First-principles data

Formula & Space group & Case & Theory & Remark & Result & observed \\
\hline
BaSrAuSb & F-43m, cubic & - & MACE-MPA-0 (machine-learned potential) & - & incompressibility 27 GPa & - \\
SrMgGa$_{2}$Al & I-4m2, tetragonal & - & PBEsol+D3(BJ) & - & formation energy -0.41 eV/atom & - \\
solid hydrogen peroxide (HO) & P4$_{1}$2$_{1}$2, tetragonal & at 8 GPa & HSE06+D3 & - & change in cell volume -18.84 % & - \\
NaHBrI & Pm & - & RPA@r2SCAN & - & formation energy -0.93 eV/atom & - \\
LiCuInGaTe4 & I-4 & - & WC & - & calculated electronic band gap 0.73 eV & - \\
HfRu3N4 & Pm-3m & - & PBEsol & - & incompressibility 313 GPa & - \\
Cd2Zn2SSe3 & Amm2 & - & AK13 & - & CBM effective mass 0.22 m₀ & - \\
CoPt & Pmma, orthorhombic & - & MACE-MPA-0 (machine-learned potential) & without LO-TO splitting & highest phonon wavenumber at q = 0 (without LO–TO splitting) 211 cm⁻¹ & - \\
InGaSe2I2 & Cm & - & HISS & - & calculated direct band gap 2.423 eV & - \\
Al$_{2}$SeSCl$_{2}$ & P-1, triclinic & - & r2SCAN+D3(BJ) & - & V/N 25.0 A^3/atom & - \\
CsPdO$_{6}$Br & P312, trigonal & - & DD-RSH-CAM & - & calculated direct band gap 4.847 eV & - \\
Zn$_{3}$HgS$_{2}$Se$_{2}$ & C2, monoclinic & - & MACE-MPA-0 (machine-learned potential) & - & formation energy -0.61 eV/atom & - \\
scandium(III) telluride (Sc$_{2}$Te$_{3}$) & R-3c, rhombohedral & - & r²SCAN & - & V/N 30.6 A^3/atom & Sc2Te3 (Fddd): volume 29.41 Å³/atom (298 K, diffraction) \\
InAl5N4As2 & R3 & +0.8% biaxial strain in the (0001) plane & r²SCAN & - & total (electronic + ionic) dielectric constant 12.0 & - \\
V$_{3}$Mn$_{2}$Co & P4/mmm, tetragonal & - & LDA & - & calculated electronic band gap 0.00 eV & - \\
Ta$_{2}$NbPt & Fm-3m, cubic & - & PBEsol+DMFT & - & largest long-lived d-shell local moment in the paramagnetic state 0.000 Bohr magnetons; maximum instantaneous local moment of a d shell 1.667 Bohr magnetons; QP mass enhancement 1.018 & - \\
Nb$_{2}$WMo & P4/mmm, tetragonal & - & r²SCAN & - & e-ph resistivity at 300 K (I ∥ ab) 4.616 uOhm cm; e-ph resistivity at 300 K (I ∥ c) 4.878 uOhm cm; electron-phonon coupling constant λ 0.267; electron MFP at 300 K 15.92 nm & - \\
PtCd$_{3}$ & P4/mmm, tetragonal & - & r²SCAN & - & D$_{calc}$ 11.46 g cm⁻³; mean nearest-neighbour (NN) spacing 2.900 Å; unit cell dimension a 3.096 Å; lattice constant c 8.050 Å; mean Cd-site bond distance (CN = 12) 3.049 Å & - \\
CdHg6S7 & R3m & - & PBEsol & without LO-TO splitting & highest phonon wavenumber at q = 0 (without LO–TO splitting) 287 cm⁻¹ & - \\
GaSnSe$_{3}$ & P-31m, trigonal & +0.75% biaxial strain in the (0001) plane & HSE06+D3(BJ) & - & calculated electronic band gap 0.48 eV & - \\
Lu$_{3}$LiAl$_{2}$ & P4/mmm, tetragonal & - & PET-MAD-S 1.6 (machine-learned potential) & - & second-order elastic constant C$_{44}$ 44.23 GPa; Poisson's ratio (Voigt–Reuss–Hill average) 0.257; speed of sound (longitudinal, polycrystalline) 3.624 km s⁻¹; shear sound speed (polycrystalline) 2.073 km s⁻¹; Debye temperature Θ$_{D}$ from the average sound velocity 244.3 K & - \\
Cd$_{3}$STe$_{2}$ & Imm2, orthorhombic & -1% biaxial strain in the (001) plane & HSE06 & - & unit cell dimension a 4.433 Å; lattice parameter b 13.33 Å; lattice constant c 6.398 Å; D$_{calc}$ 5.485 g cm⁻³; mean nearest-neighbour (NN) spacing 2.646 Å; distance from tellurium to the closest atom in its first coordination shell 2.814 Å & - \\
lithium metaborate (LiBO$_{2}$) & C2/c, monoclinic & - & rVV10 & without LO-TO splitting & highest phonon wavenumber at q = 0 (without LO–TO splitting) 1212 cm⁻¹ & - \\
fluorite cadmium fluoride & - & - & HSE06 & - & V/N 13.4 A^3/atom & volume 13.03 Å³/atom (diffraction) \\